compound; symmetry; system; method; V/N [Å3/atom]; observed
Ti2Ni; #139; (001) biaxial strain, ε = +2.4%; PET-OMAD-S (machine-learned potential); 14.3; unstrained Ti2Ni (Fd-3m): volume = 15.11 Å³/atom (diffraction)
Na3O4F; #139; -; SevenNet-l3i5 (machine-learned potential); 12.4; -
HgScAu2Si2; #38; -; HSE03; 18.4; -
In3NPSb; #156; -; PBEsol; 24.4; -